Simulation summary

crystal  symmetry  system  experiment  theory  calculated band gap [eV]
K2NiF4-type Sr2SnO4  I4/mmm  uniaxially strained by -3% along [110]  unstrained Sr2SnO4 (Cmce): optical gap 4.6 eV (roughly, at an unstated temperature, by optical absorption)  DFT-HSE06  4.6
orthorhombic C4H5NO3  P2_12_12_1  P = 2 GPa  -  r²SCANh  5.5